Crystal	Symmetry	Case	Theory	Remark	Result	experiment
monoclinic Cs3La3S3Te2Se	Cm	-	HISS	doubtful	m_e* 0.52 m_0	-
tetragonal HfTiSi	I4/mmm	-	PET-OMat-S (machine-learned potential)	-	ΔE_f -0.72 eV per atom	-
trigonal InGa7Se6S2	P3m1	under 1 GPa	PET-OMAD-S+D3(BJ) (machine-learned potential)	-	volume per atom 22.1 A^3/atom	-
fcc Pt	-	+3% axial strain along [111] at fixed cross-section	HSE06	-	calculated E_g 0.00 eV	unstrained Pt (Fm-3m): band gap 0 eV (a metal, no gap)
rhombohedral BSiPN4	R3	(10-10) biaxial strain, ε = +3%	PBEsol	-	volume per atom 12.4 A^3/atom	-
cubic ZrWNb2	Fm-3m	in the unit cell of ZrWMo2	rSCAN	-	average DOS within approximately ±0.2 eV of the Fermi level 1.204 states/eV per atom; Fermi-surface average of v_F 5.351 10⁵ m/s	-
trigonal NaK2I3	P-3m1	-	PET-OMat-S (machine-learned potential)	-	single-crystal elastic constant C44 8.53 GPa; Poisson's ratio (Hill) 0.269; longitudinal sound velocity v_l (polycrystalline) 2.515 km s⁻¹; isotropic aggregate V_S 1.413 km s⁻¹; θ_D from elastic constants 134.4 K	-
tetragonal RbLiCaSe2	I-4m2	-	HSE06	-	volume per atom 31.3 A^3/atom	-
trigonal Zn2Ga	P-3m1	-	PBEsol	-	volume per atom 15.2 A^3/atom	-
tetragonal TaVGe	I4/mmm	-	PBEsol	-	volume per atom 14.9 A^3/atom	-
monoclinic Ti2TaMoNb2C6	C2	(001) biaxial strain, ε = -1.5%	HSE06	-	average DOS within approximately ±0.4 eV of the Fermi level 0.247 states/eV per atom; strain energy 10.33 meV per atom; avg. in-plane stress (+ = tension) -10.72 GPa	-
tetragonal Ti3NbCN3	P4/mmm	in the unit cell of Ti3HfCN3	HSE06	-	average DOS within approximately ±0.2 eV of the Fermi level 0.294 states/eV per atom	-
tetragonal Hf2TiNbGe2	P-4m2	-	BEEF-vdW	-	average DOS within approximately ±0.2 eV of the Fermi level 0.569 states/eV per atom	-
trigonal LuMn2Sb2	P-3m1	-	PBEsol	without LO-TO splitting	highest optical phonon frequency at Γ 225 cm⁻¹	-
tetragonal In2Ga5Sb7	I-4m2	-	PBEsol	-	volume per atom 30.2 A^3/atom	-
trigonal BaTiNb2O8	P-3m1	-	HSE06	-	calculated E_g (direct) 4.600 eV	-
monoclinic AlBiTe2	C2/c	-	MACE-MPA-0 (machine-learned potential)	-	volume per atom 30.8 A^3/atom	-
hexagonal CaPdP	P6_3/mmc	-	r²SCAN	doubtful	c-axis electron-phonon resistivity at room temperature 332.5 μΩ·cm	-
tetragonal PdNi2Al	P4/mmm	under 5 GPa	PBEsol	-	volume per atom 11.8 A^3/atom	-
orthorhombic Ag2GaAlO4	Pmma	-	PET-OMAD-S (machine-learned potential)	-	volume per atom 11.4 A^3/atom	-
orthorhombic La2RhC	Immm	-	MACE-MPA-0 (machine-learned potential)	-	bulk elastic modulus 58 GPa	-
Ba4ZnCuO6	C2/m	-	r2SCAN+rVV10	-	magnetic moment 0.08 μ_B/atom	-
CrS	P63/mmc	-	PBEsol	not the ground state; without LO-TO splitting	highest optical phonon frequency at Γ 327 cm⁻¹	-
hexagonal Ti4ZnInN2	P-6m2	[1-100] axis strained uniaxially by -3%	r²SCAN	-	average DOS within approximately ±0.2 eV of the Fermi level 0.458 states/eV per atom; strain energy 10.22 meV per atom; tension-positive uniaxial stress -8.356 GPa	-
tetragonal La3AgN3	P4/mmm	-	vdW-DF	-	volume per atom 19.7 A^3/atom	-
trigonal MgHgZn2Se4	P3m1	-	HSE06	-	calculated E_g 1.35 eV	-
trigonal HfZrPtSe6	P3m1	(0001) biaxial strain, ε = +0.5%	LDA	-	average DOS within approximately ±0.2 eV of the Fermi level 0.167 states/eV per atom; strain energy 0.509 meV per atom; avg. in-plane stress (+ = tension) 0.777 GPa	-
rhombohedral CoI3	R-3	-	vdW-DF-cx	without LO-TO splitting	highest optical phonon frequency at Γ 243 cm⁻¹	-
rhombohedral CdZn3Se3Te	R3m	-	Stillinger-Weber (force field)	-	volume per atom 25.4 A^3/atom	-
monoclinic CdGeI4	P2/m	-	HSE06	doubtful: it includes the strain energy of another functional's geometry	energy relative to the composition-weighted average of GeI2 and CdI2 in their R-3m forms 7.819 meV per atom	-
rhombohedral MgTe	R-3m	(0001) biaxial strain, ε = -0.5%	LDA	-	calculated E_g 2.04 eV	unstrained MgTe (F-43m): band gap 3.6 eV
InGaP2	R3m	on the lattice of InGaAs2	HSE06	-	calculated E_g (direct) 0.901 eV	unstrained InGaP2 (alloy, F-43m): band gap 1.9 eV (295 K)